Simulation summary

PdAu$_3$ (space group #139) by GGA-PBEsol => cell volume per atom 16 Å³ per atom
BaCu$_2$Al (space group #166) by LDA => lowest Γ-point phonon frequency excluding acoustic modes (imaginary reported as negative) 62.74 cm⁻¹
GaAlAsSb (space group #25) by rSCAN (remark: doubtful: the cell isn't fully relaxed) => cell volume per atom 26 Å³ per atom
MgCdHg$_2$Te$_4$ (space group #156) by r2SCAN-L => ΔH$_f$ -0.4 eV/atom
VNi8 (space group I4/mmm) by MACE-MPA-0 (machine-learned potential) => cell volume per atom 11 Å³ per atom
In$_6$N$_5$As (space group #157) by GGA-PBEsol => ΔH$_f$ 0.0 eV/atom
Ba3Ti2S6 (space group I4/mmm) by r²SCAN => density ρ 4.091 g/cm^3, mean distance to the closest neighbouring atom 2.594 Å, a 4.786 Å, c lattice constant 24.81 Å, mean distance between the titanium site and the 5 closest atoms 2.410 Å
Au$_3$VTe$_4$ (space group #215) by rev-vdW-DF2 => cell volume per atom 31 Å³ per atom
CuAlTe$_2$ (space group #6), P = 2 GPa by PET-OMAD-S+D3(BJ) (machine-learned potential) (remark: without LO-TO splitting) => maximum zone-center phonon frequency (no LO-TO splitting) 368 cm⁻¹
Mo$_3$WN$_4$ (space group #187) by r²SCAN => cell volume per atom 10 Å³ per atom
SrNi2Sb2 (space group P-3m1) by PET-OMat-S (machine-learned potential) (remark: without LO-TO splitting) => maximum zone-center phonon frequency (no LO-TO splitting) 225 cm⁻¹
RbBrF (space group #139), in the unit cell of RbIF by DSH => calculated bandgap energy 6.0 eV
Al$_3$BNP$_3$ (space group #8), P = 2 GPa by HSE06 => longest center-to-vertex distance in the B coordination polyhedron 1.601 Å, volumetric change -1.710 %
cubic double perovskite Sr$_2$AlNbO$_6$, under uniaxial strain of +1.5% in the [111] direction by PET-MAD-S 1.6+D3(BJ) (machine-learned potential) => energy relative to the unstrained structure 2.409 meV atom⁻¹, longitudinal stress in uniaxial tension (+) or compression (−) 4.377 GPa
KScSe$_2$ (space group #166) by WC => ΔH$_f$ -1.8 eV/atom
Rh$_5$Cu (space group #123), P = 16 GPa by vdW-DF-cx => D(E) averaged from about 0.2 eV below to about 0.2 eV above E$_F$ 1.213 states/eV per atom
LaIrZn (space group #187) by PET-OMAD-S (machine-learned potential) => ΔH$_f$ -0.5 eV/atom
L12 Au3Ni (space group Pm-3m) by GGA-PBEsol => cell volume per atom 15 Å³ per atom
CdHgTe$_2$ (space group #25) by LDA (remark: doubtful: it includes the strain energy of another functional's geometry) => ΔH$_f$ -0.2 eV/atom
NiSn$_2$ (space group #225) by MACE-MPA-0 (machine-learned potential) (remark: without LO-TO splitting) => maximum zone-center phonon frequency (no LO-TO splitting) 151 cm⁻¹
Mo$_3$Rh$_2$Co (space group #187), P = 8 GPa by HSE06 (remark: doubtful) => cell volume per atom 14 Å³ per atom
Ru3Sn2Si (space group Cmmm) by SevenNet-l3i5 (machine-learned potential) (remark: doubtful: it relaxed to a cell whose proportions differ from the given one's by over 8%) => cell volume per atom 16 Å³ per atom
Nb (space group #70), P = 9 GPa by optB88-vdW => D(E) averaged from about 0.2 eV below to about 0.2 eV above E$_F$ 1.066 states/eV per atom, ⟨v$_F$⟩ 5.864 10⁵ m/s
Li$_2$MgCdBiSb (space group #25) by GGA-PBEsol => maximum zone-centre vibrational frequency of the computational cell 309.4 cm⁻¹, mixing energy relative to Li$_2$MgCdBi$_2$ and Li$_2$MgCdSb$_2$ in the P-4m2 structure 2.695 meV atom⁻¹
Pd$_2$Cu$_2$Zn (space group #139) by HSE06 => calculated bandgap energy 0.0 eV
InAlPAs (space group #156), P = 2 GPa by r²SCAN => a 4.048 Å, c lattice constant 6.659 Å, density ρ 4.353 g/cm^3, mean distance to the closest neighbouring atom 2.418 Å, minimum first-shell distance around Al 2.349 Å, longest center-to-vertex distance in the Al coordination polyhedron 2.463 Å
B2 IrAl by r²SCAN => ΔH$_f$ -1.0 eV/atom [observed: formation enthalpy = -185 kJ/mol (give or take 0.018, by direct synthesis calorimetry)]
ZrMoSn2S8 (space group C2/m) by HSE12s+SOC (remark: doubtful) => calculated bandgap energy 0.4 eV
TlRhF$_6$ (space group #148) by PET-MAD-S 1.6+D3(BJ) (machine-learned potential) (remark: without LO-TO splitting) => maximum zone-center phonon frequency (no LO-TO splitting) 537 cm⁻¹
Ti$_4$WRu$_3$ (space group #123) by LDA => cell volume per atom 14 Å³ per atom
ScGa$_2$Cu$_3$O$_6$ (space group #12) by GGA-PBEsol (remark: doubtful: it relaxed to a cell whose proportions differ from the given one's by over 8%) => harmonic average of the effective mass of holes over crystal directions 4.000 mₑ, Voigt–Reuss–Hill shear modulus 52.99 GPa, VRH-averaged elastic modulus E 143.0 GPa, maximum zone-centre vibrational frequency of the computational cell 697.3 cm⁻¹, mixing energy relative to ScCuO$_2$ and GaCuO$_2$ in the R-3m structure 27.51 meV atom⁻¹, Hill-averaged Poisson ratio 0.349
Ge3Si7 (space group R3m), +0.75% biaxial strain in the (0001) plane by MACE-MPA-0 (machine-learned potential) => lowest Γ-point phonon frequency excluding acoustic modes (imaginary reported as negative) 61.07 cm⁻¹